Crystal  Symmetry  Theory  Result  expt.
BaHfSi₃O₉  P-6c2  DFT-r2SCAN  dE_g/dP 48.5 meV/GPa; calculated volumetric deformation potential of the energy gap -5.43 eV; calculated aV (lowest direct gap) -5.33 eV; bulk modulus B 112 GPa  -
PdAs₂  C2/c  DFT-r2SCAN  dE_g/dP -0.4 meV/GPa; calculated volumetric deformation potential of the energy gap 0.03 eV; calculated aV (lowest direct gap) -0.23 eV; bulk modulus B 72.1 GPa  -
C10H12F2O2S  P21  r2SCAN+rVV10  dE_g/dP -132 meV/GPa; calculated volumetric deformation potential of the energy gap 1.65 eV; calculated aV (lowest direct gap) 1.06 eV; bulk modulus B 12.5 GPa  -
C₁₂H₁₂CoN₁₀O₁₀S₂  P-1  r2SCAN+rVV10  dE_g/dP -21.5 meV/GPa; calculated volumetric deformation potential of the energy gap 0.34 eV; calculated aV (lowest direct gap) 0.38 eV; logarithmic volume derivative of the magnetic moment 0.02; bulk modulus B 15.9 GPa  -
Cu2NiSn3S8  R-3m  DFT-r2SCAN  dE_g/dP -3.8 meV/GPa; calculated volumetric deformation potential of the energy gap 0.32 eV; calculated aV (lowest direct gap) 0.28 eV; logarithmic volume derivative of the magnetic moment 0.08; bulk modulus B 82.5 GPa  -
1T-ZrS₂  -  r2SCAN+rVV10  dE_g/dP -141 meV/GPa; calculated volumetric deformation potential of the energy gap 4.11 eV; calculated aV (lowest direct gap) 3.51 eV; bulk modulus B 29.1 GPa  bulk modulus 32.7 GPa (powder, synchrotron XRD without pressure medium)
Y2MgMnO6  P21/c  r2SCAN+U  dE_g/dP 30.8 meV/GPa; calculated volumetric deformation potential of the energy gap -5.57 eV; calculated aV (lowest direct gap) -4.18 eV; logarithmic volume derivative of the magnetic moment 0.38; bulk modulus B 181 GPa  -
P₄S₃  Pnma  r2SCAN+rVV10  dE_g/dP -259 meV/GPa; calculated volumetric deformation potential of the energy gap 2.76 eV; calculated aV (lowest direct gap) 2.49 eV; bulk modulus B 10.6 GPa  P4S3 (α, Pnma): bulk modulus 5.9 GPa (298 K, isothermal)